crystal & space group & theory & remark & net magnetic moment [μB per atom] & measured \\
\hline
Pa3Ir3Sb4 & I-43d & DFT-r2SCAN & - & 0.00 & - \\
CeCoC$_2$ & Cc & DFT-r2SCAN & the magnetic order is undecided & 0.00 & - \\
La$_2$MoO$_6$ & I$\bar{4}$2m & DFT-HSE06 & - & 0.00 & - \\
Cs2AgFeCl6 & Fm-3m & r2SCAN+rVV10 & - & 0.00 & - \\
CsBaAu$_3$Sb$_2$ & R$\bar{3}$m & r2SCAN+rVV10 & - & 0.00 & - \\
KMoF$_3$ & I4/mcm & DFT-r2SCAN & - & 0.00 & - \\
Y(OH)F$_2$·H$_2$O & Pbcm & r2SCAN+rVV10 & - & 0.00 & - \\
GdPdCd & P-62m & DFT-r2SCAN & - & 2.50 & saturation moment per atom 2.433 μB (4.2 K, magnetization at 5 T) \\
Rb$_2$Pb$_2$Se$_3$ & I2$_1$3 & r2SCAN+rVV10 & - & 0.00 & - \\
CaMn2N2 & Imm2 & DFT-r2SCAN & - & 0.00 & - \\
NaBi$_3$O$_6$ & C2/m & rev-vdW-DF2 & - & 0.00 & - \\
NiBaO₂ & No. 122 & r2SCAN+U & - & 0.00 & - \\
TlFe(CO$_3$)$_2$ & R$\bar{3}$ & DFT-r2SCAN & - & 0.00 & - \\
LuAlO3 & Cmcm & DFT-PBE & - & 0.00 & - \\
TaCo$_2$Ir & I4/mmm & DFT-r2SCAN & - & 0.00 & - \\
NaLiO & P$\bar{4}$3m & DFT-r2SCAN & - & 0.00 & - \\
FeRhSbO$_6$ & P4$_2$nm & r2SCAN+U & - & 0.00 & - \\
NaBaRh & Cmcm & r2SCAN+rVV10 & the magnetic order is undecided & 0.00 & - \\
Ta$_6$AlGe & C2 & DFT-PBE & - & 0.00 & - \\
RbKSiF$_6$ & F$\bar{4}$3m & DFT-r2SCAN & - & 0.00 & - \\
ZrGa2 & Fd-3m & DFT-r2SCAN & - & 0.00 & - \\
K$_3$AsO$_3$S & R3c & DFT-r2SCAN & - & 0.00 & - \\
Au$_4$In & P2$_1$/m & DFT-r2SCAN & - & 0.00 & - \\
NaCu$_3$Fe$_4$O$_{12}$ & Im$\bar{3}$ & DFT-r2SCAN & - & 0.61 & - \\